Simulation summary

| Crystal | Space group | System | Theory | Remark | Result | measured |
|---|---|---|---|---|---|---|
| Nb5Ge3 | I4/mcm | (211) surface | r²SCAN+rVV10 | - | surface energy 2.56 J/m² | - |
| orthorhombic Pa3Ni4Si4 | Immm | - | r²SCAN | - | shear modulus 76 GPa; Young's modulus 197 GPa | - |
| trigonal ScNi2In2 | P-3m1 | - | r²SCAN | - | magnetic moment 0.00 μB per atom | - |
| orthorhombic Sr5W3O14 | Aea2 | Ga_Sr center | the study of a defect in HSE06 (with r²SCAN's lattice and size correction) | - | defect's donor level by HSE06, below the conduction-band bottom 0.77 eV; defect's deepest level by HSE06, from the nearer band edge 0.77 eV | - |
| orthorhombic AgCdInSe3 | C2221 | - | DD-RSH-CAM with spin-orbit coupling | - | calculated excess of the least direct gap over the band gap by DD-RSH-CAM 0.00 eV | - |
| trigonal GeSi2H | P-3m1 | - | HSE | - | formation energy 0.03 eV per atom | - |
| 1T-NbTe2 | P-3m1 | - | rev-vdW-DF2 | - | volume 26.5 Å³ per atom | NbTe2 (C2/m): volume = 26.20 Å³/atom (diffraction) |
| rhombohedral CaCoTi(PO4)3 | R3c | - | r²SCAN+U | - | volume 12.7 Å³ per atom | - |
| defect chalcopyrite CdAl2Te4 | - | - | DD-RSH-CAM with spin-orbit coupling | - | calculated band gap 2.61 eV | - |
| cubic Hf3Ni3Sb4 | I-43d | - | r²SCAN+rVV10 | - | formation energy -0.63 eV per atom | - |
| orthorhombic Ba2CuSi | Amm2 | - | r²SCAN | - | volume 31.1 Å³ per atom | - |
| triclinic Co6Pd5 | P-1 | - | r²SCAN | the magnetic order is undecided | largest atomic moment 2.17 μB; magnetisation 1.10 T; size of the spin polarisation at Fermi level 66 % | - |